Calculated properties

Task: estimate the HSE06 result for Al5As4Sb [I-4m2] (+1% uniaxial strain along [001], other dimensions held).
Answer: computed Eg 1.78 eV

Task: estimate the r²SCAN result for TiCuZn [P4mm, No. 99] (on the lattice of TiRhZn).
Answer: computed Eg 0.00 eV

Q: What does r2SCAN+D4 give for Ag3PS4 [Pmn21, No. 31]?
A: The computed Eg is 1.63 eV.
In the lab, it shows an optical gap of 2.43 eV (at room temperature, by diffuse reflectance).

Task: estimate the HSE06 result for ZrZnGa [C2/m, No. 12].
Answer: computed Eg 0.00 eV

Q: What does optB86b-vdW give for Tl4AgBr3I2 [C2/m, No. 12] (on the lattice of Tl4InBr3I2)?
A: The computed Eg is 2.17 eV.

Q: What does HSE06 give for MgZn4S5 [R-3m]?
A: The computed Eg is 1.19 eV.

Q: What does LDA (VWN) give for ZnIr2Se4 [Fd-3m, No. 227]?
A: The computed Eg is 0.42 eV.

Task: estimate the LDA result for CdCN2 [R-3m, No. 166] (+1.5% uniaxial strain along [1-100], other dimensions held).
Answer: computed Eg 2.13 eV

Task: estimate the HSE06 result for Mg2PbGeAs4 [I-4, No. 82].
Answer: computed Eg 0.94 eV

Task: estimate the GLLB-SC result for Mg2PbSiP4 [I-4, No. 82].
Answer: computed Eg 1.72 eV

Task: estimate the HSE06 result for WMoPtAl9 [P312].
Answer: computed Eg 0.00 eV

Q: What does r²SCAN give for PdCu2 [I4/mmm]?
A: The computed Eg is 0.00 eV.

Task: estimate the HSEsol result for tetragonal SiS2 [I-42d, No. 122].
Answer: computed Eg 4.10 eV

Q: What does HSE06 give for Ru2Rh4In5Ga [I4mm, No. 107] (+1% uniaxial strain along [110])?
A: The computed Eg is 0.00 eV.

Q: What does HSE06 give for LiCdSBr [P3m1]?
A: The computed Eg is 2.74 eV.

Q: What does HSE06+D3(BJ) give for CdSbO2F [P21/m, No. 11] (+0.5% biaxial strain in the (100) plane)?
A: The computed Eg is 3.18 eV.